First-principles data

At the r²SCAN level, CuNa2As (Cmcm) shows a low-frequency dielectric constant of 15.

At the r²SCAN+rVV10 level, NaSrP (P-62m) shows a low-frequency dielectric constant of 15.

At the r²SCAN level, RbInO2 (R-3m) shows a low-frequency dielectric constant of 11.

At the r²SCAN level, ScCo3O6 (C2/m) shows a low-frequency dielectric constant of 13.

In experiments on TlI (Pm-3m), the static permittivity is 29.6 (cubic, 293 K, at 10 kHz). At the r²SCAN+rVV10 level, cubic thallium iodide shows a low-frequency dielectric constant of 41.

According to r²SCAN+rVV10, Rb2Nb2OSe5 (P21) has a low-frequency dielectric constant of 15.

According to r²SCAN, V3Al2K3O12 (Ia-3d) has a low-frequency dielectric constant of 10.

According to r²SCAN, BeNa2KF5 (I4/mcm) has a low-frequency dielectric constant of 7.

In experiments on NdTaO4 (M-type fergusonite, I2/a, C2/c), the static permittivity is 18.7 (ceramic, 300 K, infrared reflectivity fit). According to r²SCAN, M′-neodymium tantalate has a low-frequency dielectric constant of 15.

At the r²SCAN level, ZrMgK2O4 (C2/m) shows a low-frequency dielectric constant of 15.

At the r²SCAN level, RbLuS2 (R-3m) shows a low-frequency dielectric constant of 11.

According to r²SCAN, AuAgS (Cmcm) has a low-frequency dielectric constant of 19.

At the r²SCAN level, In2Ca3N4 (C2/m) shows a low-frequency dielectric constant of 22.

At the r²SCAN level, cadmium germanium nitride (Pna2_1) shows a low-frequency dielectric constant of 11.

At the r²SCAN+D4 level, Nb2O7Te (C2) shows a low-frequency dielectric constant of 25.

According to r²SCAN, MgCa2F6 (P312) has a low-frequency dielectric constant of 8.